DFT results

PBEsol predicts that K2LaReN4 (I-4) (remark: without LO-TO splitting) has an ω_max(Γ) of 949 cm⁻¹. PBEsol predicts that Y4SiSe3 (I4/mmm) (remark: without LO-TO splitting) has an ω_max(Γ) of 321 cm⁻¹. PBEsol predicts that ordered Ta₀.₈Nb₀.₂W (P4/mmm, #123) (remark: without LO-TO splitting) has an ω_max(Γ) of 245 cm⁻¹. PBEsol gives Ba2Cu3O5 (Cmmm) (remark: without LO-TO splitting) an ω_max(Γ) of 567 cm⁻¹. PBEsol predicts that Au1 C2 Hf4 P1 (P6̄m2, #187) (remark: without LO-TO splitting) has an ω_max(Γ) of 540 cm⁻¹. PET-OMat-S (machine-learned potential) gives Mg1 Pd4 Sc1 Sn2 (R3̄m, #166) (remark: without LO-TO splitting) an ω_max(Γ) of 235 cm⁻¹. SevenNet-l3i5+D3(BJ) (machine-learned potential) predicts that B2 F8 Mg1 (C2/m, #12) (remark: without LO-TO splitting) has an ω_max(Γ) of 1212 cm⁻¹. PET-MAD-S 1.6 (machine-learned potential) predicts that Ba2Ag2Sn (C2/c) (remark: without LO-TO splitting) has an ω_max(Γ) of 115 cm⁻¹. PET-OMat-S (machine-learned potential) gives Ga5 Pd1 Rh4 (P4/mmm, #123) (remark: without LO-TO splitting) an ω_max(Γ) of 227 cm⁻¹. PBEsol gives YCoRuGe2 (I-4m2) (remark: without LO-TO splitting) an ω_max(Γ) of 317 cm⁻¹. PBEsol predicts that Pu2Pt (Pnma) (remark: without LO-TO splitting) has an ω_max(Γ) of 118 cm⁻¹. SevenNet-l3i5 (machine-learned potential) predicts that Cu1 Ru1 Zn2 (R3̄m, #166) (remark: without LO-TO splitting) has an ω_max(Γ) of 220 cm⁻¹. SevenNet-0+D3(BJ) (machine-learned potential) predicts that Rb2HOCl (P21/m) (remark: without LO-TO splitting) has an ω_max(Γ) of 3703 cm⁻¹. PET-OMAD-S (machine-learned potential) predicts that Mg1 Pd1 Rh1 Zn1 (F4̄3m, #216) (remark: without LO-TO splitting) has an ω_max(Γ) of 304 cm⁻¹. PET-MAD-S 1.6+D3(BJ) (machine-learned potential) gives SrMg2F6 (P-31m) (remark: without LO-TO splitting) an ω_max(Γ) of 486 cm⁻¹. PBEsol gives ordered In₀.₂Al₀.₈N (I4̄, #82) (remark: without LO-TO splitting) an ω_max(Γ) of 700 cm⁻¹. PBEsol gives Ir1 Ru1 Sc1 Zr1 (F4̄3m, #216) (remark: without LO-TO splitting) an ω_max(Γ) of 263 cm⁻¹. PBEsol predicts that Ni2 Pd1 (P3̄m1, #164) (remark: without LO-TO splitting) has an ω_max(Γ) of 296 cm⁻¹. PBEsol gives In2 La4 O1 (I4/mmm, #139) (remark: without LO-TO splitting) an ω_max(Γ) of 343 cm⁻¹. SevenNet-l3i5 (machine-learned potential) gives Fe1 Ti2 V1 (P4/mmm, #123) (remark: without LO-TO splitting) an ω_max(Γ) of 259 cm⁻¹. PET-OMAD-S (machine-learned potential) predicts that Ge1 Ru1 Ta1 (P6̄m2, #187) (remark: without LO-TO splitting) has an ω_max(Γ) of 270 cm⁻¹. MACE-MPA-0 (machine-learned potential) gives Co3 Pt1 (I4/mmm, #139) (remark: without LO-TO splitting) an ω_max(Γ) of 224 cm⁻¹. PET-OMat-S (machine-learned potential) gives Al5 Co1 Ta1 Ti3 (P4mm, #99) (remark: without LO-TO splitting) an ω_max(Γ) of 355 cm⁻¹. EAM (force field) gives Co8 Mo1 (I4/mmm, #139) (remark: doubtful: it relaxed to a cell whose proportions differ from the given one's by over 8%; without LO-TO splitting) an ω_max(Γ) of 274 cm⁻¹. PBEsol predicts that Cl6 Ge1 Sc1 Tl1 (P312, #149) (remark: without LO-TO splitting) has an ω_max(Γ) of 291 cm⁻¹. MEAM (force field) predicts that MnFeCoNi (P3m1) (remark: without LO-TO splitting) has an ω_max(Γ) of 290 cm⁻¹. MACE-MPA-0 (machine-learned potential) gives Cu2 Mg1 Se2 (R3̄m, #166) (remark: without LO-TO splitting) an ω_max(Γ) of 266 cm⁻¹. PBEsol predicts that Ti4CuSi4 (C2/m) (remark: without LO-TO splitting) has an ω_max(Γ) of 472 cm⁻¹. In the lab, As1 F6 K1 (R-3) shows a highest zone-centre phonon of 703 cm⁻¹ (powder, infrared absorption). PET-MAD-S 1.6 (machine-learned potential) gives As1 F6 K1 (C2/m, #12) (remark: without LO-TO splitting) an ω_max(Γ) of 691 cm⁻¹. PBEsol gives Ba1 Ga2 Ge1 In1 (C2, #5) (remark: without LO-TO splitting) an ω_max(Γ) of 208 cm⁻¹. PBEsol predicts that O6 Ta1 Ti2 (P4₂/mnm, #136) (remark: without LO-TO splitting) has an ω_max(Γ) of 725 cm⁻¹. PET-OMat-S (machine-learned potential) gives RhAl6Ge2 (P-62m) (remark: without LO-TO splitting) an ω_max(Γ) of 322 cm⁻¹.